{"compound": "Ga2Al4P3As3", "space_group": "P3m1", "system": "Be substituting for Al (site 4 of 4), 1 in 16", "method": "HSE06 hybrid DFT", "computed widest DOS gap near the Fermi level E_F [eV]": 1.852, "computed gap between the highest occupied and lowest unoccupied levels [eV]": 0.000}
{"compound": "hexagonal lanthanum(III) oxide", "system": "neutral O self-interstitial, periodic cell with 30 atoms", "method": "HSE06 hybrid DFT", "computed widest DOS gap near the Fermi level E_F [eV]": 5.107, "computed gap between the highest occupied and lowest unoccupied levels [eV]": 5.107, "measured": "undoped La2O3 (P-3m1): band gap = 6.0 eV (indirect, approximate)"}
{"compound": "rocksalt silver(I) bromide", "space_group": "Fm-3m, #225", "system": "Cl dopant on a Br site, 1 of 16 replaced", "method": "PBEsol0", "computed widest DOS gap near the Fermi level E_F [eV]": 2.514, "computed gap between the highest occupied and lowest unoccupied levels [eV]": 2.514, "measured": "undoped AgBr (Fm-3m): band gap = 2.8 eV (probably from optical gap)"}
{"compound": "GaBiO₃", "space_group": "P-1, #2", "system": "neutral O self-interstitial, periodic cell with 30 atoms", "method": "r2SCAN meta-GGA", "computed widest DOS gap near the Fermi level E_F [eV]": 1.753, "computed gap between the highest occupied and lowest unoccupied levels [eV]": 1.753}
{"compound": "Cu2GaAlSe4", "space_group": "I-42m", "method": "HSE06 hybrid DFT", "computed widest DOS gap near the Fermi level E_F [eV]": 1.369, "computed gap between the highest occupied and lowest unoccupied levels [eV]": 1.369, "measured": "CuAl0.5Ga0.5Se2 (alloy): band gap = 2.21 eV (single crystal, 10 K, from A exciton series, wavelength-modulated reflectivity)"}
{"compound": "silver aluminium telluride (AgAlTe₂)", "space_group": "I-42d, #122", "system": "Ru dopant on an Ag site, 1 of 8 replaced", "method": "HSE06 hybrid DFT", "computed widest DOS gap near the Fermi level E_F [eV]": 1.823, "computed gap between the highest occupied and lowest unoccupied levels [eV]": 1.823, "total spin magnetic moment of the cell [μB]": 3, "maximum site-projected spin moment [μB]": 2.272, "measured": "undoped AgAlTe2 (I-42d): band gap = 2.27 eV (300 K, room-temperature measurement quoted from Tell et al.)"}
{"compound": "In4AlSb5", "space_group": "I-4", "system": "Ti substituting for Al, 1 in 4", "method": "DFT (PBEsol)", "remark": "doubtful: the moment doesn't fit the electron count, so bands are partly filled on this k-mesh", "computed widest DOS gap near the Fermi level E_F [eV]": 0.287, "computed gap between the highest occupied and lowest unoccupied levels [eV]": 0.000}
{"compound": "B₄PAsSb₂", "space_group": "Pmm2, #25", "method": "HSE12", "computed widest DOS gap near the Fermi level E_F [eV]": 1.210, "computed gap between the highest occupied and lowest unoccupied levels [eV]": 1.210}